calcite-type FeBO3 (R-3c)
functional: r2SCAN+U
shear modulus G: 104 GPa
modulus of elasticity in tension: 264 GPa
measured: shear modulus 115.1 GPa (trigonal, 298 K, Hill average from measured single-crystal stiffnesses, Brillouin scattering)

MnP-type PdSi (Pnma)
functional: DFT (r2SCAN)
shear modulus G: 67 GPa
modulus of elasticity in tension: 176 GPa

Zr30PtSn18Si5 (R-3m)
functional: DFT (r2SCAN)
shear modulus G: 77 GPa
modulus of elasticity in tension: 189 GPa

LiTaF6 (R-3)
functional: r2SCAN+rVV10
shear modulus G: 24 GPa
modulus of elasticity in tension: 53 GPa

monoclinic mercury cadmium cobalt selenide (Hg24Cd7CoSe32) (Cm, #8)
functional: r2SCAN+rVV10
shear modulus G: 12 GPa
modulus of elasticity in tension: 35 GPa

triclinic Li2Mn2Si4O11 (P-1, #2)
functional: r2SCAN+U
shear modulus G: 41 GPa
modulus of elasticity in tension: 105 GPa

hexagonal intermetallic Fe3GaAl2 (P63/mmc, #194)
functional: DFT (r2SCAN)
shear modulus G: 63 GPa
modulus of elasticity in tension: 161 GPa

hexagonal intermetallic BaPd2In3 (P6/mmm, #191)
functional: DFT (r2SCAN)
shear modulus G: 26 GPa
modulus of elasticity in tension: 70 GPa

hexagonal ErInO3
functional: DFT (r2SCAN)
shear modulus G: 66 GPa
modulus of elasticity in tension: 175 GPa

CuSnPTe (R3m)
functional: r2SCAN+rVV10
shear modulus G: 22 GPa
modulus of elasticity in tension: 60 GPa

Ca3Au5 (P-62m)
functional: DFT (r2SCAN)
shear modulus G: 27 GPa
modulus of elasticity in tension: 71 GPa

Pt5Ge (C2/m)
functional: DFT (LDA)
shear modulus G: 60 GPa
modulus of elasticity in tension: 168 GPa

rhombohedral P4O9 (R-3c, #167)
functional: r2SCAN+rVV10
shear modulus G: 13 GPa
modulus of elasticity in tension: 33 GPa

rhombohedral tin vanadium oxide (SnVO2) (R-3m, #166)
functional: DFT (r2SCAN)
shear modulus G: 55 GPa
modulus of elasticity in tension: 144 GPa

trigonal Zr6CN (P-31c, #163)
functional: DFT (r2SCAN)
shear modulus G: 58 GPa
modulus of elasticity in tension: 152 GPa

cubic intermetallic TiCo (Pm-3m, #221)
functional: DFT-PBEsol
shear modulus G: 60 GPa
modulus of elasticity in tension: 162 GPa
measured: shear modulus 54 GPa, Young's modulus 143 GPa